Measurements on unstrained Mg2SiO4 (Pnma) find a volume of 10.37 Å³/atom (298 K, diffraction).
Q: What does PET-OMat-S (machine-learned potential) give for forsterite (magnesium orthosilicate) (Pnma) (-3% uniaxial strain parallel to [100])?
A: The volume is 10.5 Å³ per atom.

Task: estimate the r2SCAN+D3(BJ) result for Se₅S (P1) (ε = +2% along [001], all other strain components zero).
Answer: theoretical smallest direct gap 1.383 eV

Q: What does r2SCAN+D3(BJ) give for ZnSn₃O₄ (I4mm) (ε = +2% along [001], all other strain components zero)?
A: The theoretical band gap is 1.56 eV.

Task: estimate the MACE-MPA-0 (machine-learned potential) result for hexagonal close-packed ruthenium ((11-20) biaxial strain, ε_∥ = -3.6%, ε_⊥ = 0).
Answer: lowest optical phonon at the zone centre (negative if imaginary) 214.5 cm⁻¹

Experimentally, Cr (Im-3m) has a C44 of 100.8 GPa (single crystal, 300 K).
Task: estimate the GGA-PBEsol result for bcc chromium.
Answer: elastic constant C44 115.9 GPa

Task: estimate the PET-OMat-S (machine-learned potential) result for PtNiSi (F-43m).
Answer: formation energy -0.18 eV per atom

Q: What does rigid-ion Morse (force field) give for ZrGe₂SiO₈ (Amm2)?
A: The volume is 10.1 Å³ per atom.

Task: estimate the r²SCAN result for Sr2FeCuO6 (Fm-3m) (+2.4% uniaxial strain along [111]).
Answer: net magnetic moment 0.43 μB per atom

Q: What does PET-OMAD-S (machine-learned potential) give for ZrSn3S6Te2 (Cm) (+1.2% biaxial strain in the (001) plane)?
A: The energy relative to the unstrained cell is 1.320 meV/atom and the mean in-plane stress, positive in tension is 0.673 GPa.

Task: estimate the GGA-PBEsol result for MnFe₃ (R-3m) (-1% biaxial strain parallel to (11-20)).
Answer: lattice constant c 2.376 Å, density 8.604 g/cm³, mean distance to the nearest neighbour 2.376 Å, shortest distance from Mn to its first shell of neighbours 2.376 Å, longest distance from Mn to its first shell of neighbours 2.427 Å and strain normal to the (11-20) plane 0.731 %

Q: What does SevenNet-0 (machine-learned potential) give for Zn₃BN₃ (P4/mmm)?
A: The formation energy is -0.10 eV per atom.

Task: estimate the SevenNet-0 (machine-learned potential) result for VNi₄Si₁₀ (R-3m).
Answer: lowest optical phonon at the zone centre (negative if imaginary) 43.19 cm⁻¹